HSE06+D3 gives Nd₃AlTe₆ [Cmc2₁] a density of 6.28 g/cm³ and a ΔE vs. competing phases of 52 meV atom⁻¹.
Meep, on r²SCAN+rVV10 predicts that InSb₄Se₇ [P3̄m1] has an ER of the wire-grid polarizer (WGP) at 248 nm of 18.4 dB and a transmission of the wire grid at 248 nm of 48 %.
r²SCAN+D4 predicts that SiTeSe [P2₁/c] has an atomic volume of 31 Å³ per atom.
When NiWO4 (P2/c) is measured, the band gap is 2.97 eV (wolframite). r²SCANh predicts that wolframite NiWO₄ has a calculated VBM–CBM gap of 3.6 eV.
HSE06 predicts that CaY₂S₄ [Pnma] has a calculated smallest direct gap of 2.42 eV.
r²SCAN+rVV10 gives Cu2MgIn2S5 [Cm] a formation enthalpy of -0.8 eV per atom.
In experiments on BaBi2Nb2O9 (I4/mmm), the band gap is 3.3 eV (tetragonal). HSEsol predicts that Aurivillius-phase BaBi₂Nb₂O₉ has a calculated smallest direct gap of 3.23 eV, a calculated band gap including spin-orbit coupling of 2.84 eV, a density of 7.93 g/cm³ and a ΔE vs. competing phases of 20 meV atom⁻¹.
derived from AMSET without the carriers' screening of phonons (r²SCAN's bands fitted to HSE06's, with spin-orbit coupling), and from the phonons' Boltzmann equation (r²SCAN) gives Bi₆MoO₁₂ [R3̄] a maximum n-type thermoelectric figure of merit at 900 K (κL scaled from 300 K) of 0.3377.
r2SCAN gives the (11-20) surface of Mg3BN3 [P63cm] a specific surface energy of 1.1 J m-2.
TASK gives brownmillerite Sr₂ScGaO₅ a calculated Eg,dir^TASK − Eg,fund^TASK of 0.00 eV.
r²SCANh gives CdBeS2 [Pna21] a static dielectric constant ε0 of 9.
r2SCAN gives a Ta₂CrB₆(112̄6) slab [P6/mmm] a specific surface energy of 2.2 J m-2.
r²SCAN+rVV10 predicts that hibonite (CaAl₁₂O₁₉) has a calculated VBM–CBM gap of 5.4 eV.
r2SCAN gives Er5HgTl3 [P63/mcm] a density of 11.43 g/cm³, a ΔE vs. competing phases of -6 meV atom⁻¹ and a density of states at the Fermi level of 0.45 per eV per atom.
In the lab, LiSrSb (Pnma) shows a volume of 27.29 Å³/atom (diffraction). r²SCAN+rVV10 gives LiSrSb [Pnma] an atomic volume of 27 Å³ per atom.
r2SCAN gives cherepanovite (RhAs) an inverse absorption coefficient α⁻¹ at 30.4 nm from time-dependent density functional theory of 16.3 nm, an inverse absorption coefficient α⁻¹ at 58.4 nm from time-dependent density functional theory of 8.2 nm, a 30.4 nm reflectivity calculated with time-dependent DFT of 1 % and a 58.4 nm reflectivity calculated with time-dependent DFT of 20.9 %.
r2SCAN predicts that a Pd₂Te(010) slab [Pnma] has a workfunction of 4.7 eV.
r2SCAN predicts that Pr4N3 [R-3m] (remark: 4f moments left out) has a net spin moment of 0.1 μB per atom.
r2SCAN gives tetragonal Y₂Ge₂O₇ a density of 5.00 g/cm³, a ΔE vs. competing phases of 17 meV atom⁻¹ and a cohesive energy per atom of 6.07 eV per atom.
HSE06, on the structure from r²SCAN+U gives BaCo₂(PO₄)₂ [P3̄] an ε∞ (HSE06) of 2.60.
the Bethe-Salpeter equation (on r²SCAN's bands) gives Zr₃GeO₈ [I4̄2m] a BSE binding energy of the lowest singlet exciton of 0.750 eV, an energy of the first non-dark singlet exciton relative to the lowest singlet of 0.000 meV and a singlet–triplet exchange splitting of the lowest exciton of 42.8 meV.
HSE06 gives K2AlHF4 [P4/mmm] an atomic volume of 16 Å³ per atom.
r2SCAN gives a Sc₃CO₂(101̄) slab [C2/c] a specific surface energy of 1.4 J m-2.
r2SCAN gives orthorhombic BaCu₂S₂ a formation enthalpy of -1.1 eV per atom.